Calculated properties

PET-OMat-S (machine-learned potential) gives GaAl₄As₃Sb₂ (R3m, No. 160) a volume of 26 Å³/atom.
SCAN gives IrPtCu (P3m1) a volume of 13 Å³/atom.
MACE-MPA-0 (machine-learned potential) predicts that MgZnGa4O8 (F-43m) has a volume of 11 Å³/atom.
r²SCAN gives K₂NaSbS₄ (I4̄2m, No. 121) a volume of 27 Å³/atom.
GGA-PBE gives Pb4TeS3 (Pm-3m) a volume of 30 Å³/atom.
GGA-PBEsol predicts that TlLiIBr (R3m, No. 160) has a volume of 30 Å³/atom.
rev-vdW-DF2 gives Ti₂CTe₂ (I4/mmm, No. 139) a volume of 22 Å³/atom.
DFT-LDA gives PtS₂ (P3̄m1, No. 164) a volume of 17 Å³/atom. In the lab, it shows a volume of 18.26 Å³/atom (diffraction).
MACE-MPA-0 (machine-learned potential) predicts that ZnCdSiGeO6 (R3) has a volume of 10 Å³/atom.
r²SCAN gives YSc2In2N5 (Imm2) a volume of 13 Å³/atom.
GGA-PBEsol predicts that SnHfGeSiO₈ (Pm, No. 6) has a volume of 10 Å³/atom.
PET-OMat-S (machine-learned potential) gives PdPtS₂ (I4₁22, No. 98) a volume of 19 Å³/atom.